Calculated properties

1. PtNiCu3Al5 intermetallic (space group P4mm, #99): r2SCAN (remark: doubtful) shear modulus (Hill average) 59.29 GPa, Young's modulus (Hill average) 157.7 GPa, elastic constant C33 189.9 GPa, Poisson's ratio (Hill average) 0.330, longitudinal speed of sound in a polycrystal 5.608 km/s, transverse speed of sound in a polycrystal 2.826 km/s
2. MoAlOF2 (space group P4/mmm, #123), on the lattice of MoInOF2: vdW-DF-cx density of states within about 0.2 eV of the Fermi level 0.587 states/eV per atom
3. Rb2Ge2PAs (space group P3m1, #156): PET-MAD-S 1.6 (machine-learned potential) shear modulus (Hill average) 24.89 GPa, Young's modulus (Hill average) 60.57 GPa, elastic constant C11 66.78 GPa, elastic constant C12 18.67 GPa, elastic constant C13 20.61 GPa, elastic constant C33 67.40 GPa
4. SbAsSe4 (space group P-1, #2): HSE06+D3 volume 29.0 Å³/atom
5. Mn4GeC2As (space group P-6m2, #187): MACE-MPA-0 (machine-learned potential) lowest optical phonon at the zone centre (negative if imaginary) 48.31 cm⁻¹
6. Pd7Cu intermetallic (space group I4/mmm, #139): rev-vdW-DF2 density of states within about 0.2 eV of the Fermi level 1.497 states/eV per atom
7. BaSrIn4O8 (barium strontium indium oxide) (space group Pm, #6), at 4 GPa: PBEsol hole mass (harmonic mean over directions) 1.407 m_e
8. Ni3Cd (space group Pmm2), on the lattice of Ni3Ag: LDA density of states within about 0.2 eV of the Fermi level 1.363 states/eV per atom, mean Fermi velocity 1.875 10⁵ m/s, spin polarisation near the Fermi level -29.74 %, largest spin moment on one atom 0.208 μB
9. Zn7BeSe7Te (space group P3m1, #156): HSE06 density 5.157 g/cm³, mean distance to the nearest neighbour 2.437 Å, lattice constant a 4.016 Å, lattice constant c 26.44 Å, mean distance from the Be site to its 4 nearest neighbours 2.363 Å
10. Ca4N2BrI (space group R-3m, #166): PET-MAD-S 1.6 (machine-learned potential) energy of formation -1.57 eV/atom
11. Sc4Ru3Pd (space group Cmmm): r2SCAN volume 16.7 Å³/atom
12. Pb3HgTe4 (space group C2/c), P1 order with 42% unlike pairs: PBEsol energy of formation -0.27 eV/atom
13. hexagonal WC (space group P-6m2), -1.2% uniaxial strain along [1-100]: HSE06 volume 10.2 Å³/atom; vs measured: unstrained WC (P-6m2): volume = 10.38 Å³/atom (diffraction)
14. AlB2-type TaB2: PBEsol lowest optical phonon at the zone centre (negative if imaginary) 420.0 cm⁻¹
15. Cs2KSnOF5 (space group I4mm, #107): PBEsol (remark: without LO-TO splitting) top optical phonon 706 cm-1
16. MoNi7 (space group Fm-3m): PBEsol lattice constant a 7.051 Å, density 9.603 g/cm³, mean distance to the nearest neighbour 2.493 Å
17. MoCu3Co2 (space group P-6m2): PET-OMat-S (machine-learned potential) volume 12.4 Å³/atom
18. Li2Ta2SeTe3 (space group P3m1): MACE-MPA-0 (machine-learned potential) lowest optical phonon at the zone centre (negative if imaginary) 31.40 cm⁻¹
19. HfTa intermetallic (space group Pm-3m, #221), -1.5% biaxial strain in the (001) plane: PBEsol volume 19.3 Å³/atom
20. ordered GeS0.25Se0.75 (space group Pm, #6), -1% uniaxial strain along [010]: LDA (remark: doubtful: it relaxed to a cell whose proportions differ from the given one's by over 8%) hole mass (harmonic mean over directions) 0.387 m_e, energy relative to the unstrained cell 0.448 meV/atom, uniaxial stress, positive in tension -0.659 GPa
21. C6F4S4 (space group P21/c, #14): GW (G0W0@r2SCAN) calculated smallest direct gap 2.976 eV
22. Pd6Se (palladium selenide) (space group R-3m, #166), +1% uniaxial strain along [1-100]: PET-OMat-S (machine-learned potential) energy relative to the unstrained cell 0.024 meV/atom, uniaxial stress, positive in tension 0.035 GPa
23. GeSi6C (space group Amm2): r2SCAN energy of formation 0.22 eV/atom
24. La3Ru2Ge3 (lanthanum ruthenium germanide) (space group C2/m, #12): r2SCAN+D3(BJ) density of states within about 0.2 eV of the Fermi level 0.495 states/eV per atom
25. Cd2SeO (space group P-4m2, #115): PBEsol volume 20.9 Å³/atom
26. Ru2CoPt4Ti intermetallic (space group P4/mmm, #123): PBEsol (remark: not the ground state) bulk modulus 276 GPa
27. Sc5Ag4Cd intermetallic (space group P4/mmm, #123): r2SCAN-L density of states within about 0.2 eV of the Fermi level 0.859 states/eV per atom
28. Sr2AuGa intermetallic (space group R3m, #160): PET-OMat-S (machine-learned potential) lowest optical phonon at the zone centre (negative if imaginary) 69.15 cm⁻¹
29. NiGeO3 (space group R32, #155): SevenNet-l3i5 (machine-learned potential) shear modulus (Hill average) 78.48 GPa, Young's modulus (Hill average) 206.3 GPa, elastic constant C11 306.2 GPa, elastic constant C12 149.7 GPa, elastic constant C13 113.8 GPa, elastic constant C33 304.4 GPa
30. Sn13C (tin carbide) (space group Imm2, #44): PET-OMAD-S (machine-learned potential) energy of formation 0.21 eV/atom
31. C2H5NO2 (space group P21, #4), at 4 GPa: HSE06+D3 density 1.845 g/cm³, mean distance to the nearest neighbour 1.116 Å, shortest distance from H to another atom 1.024 Å
32. Ca2TeSeS2 (space group Pmm2, #25): MS-PBEl calculated band gap 0.00 eV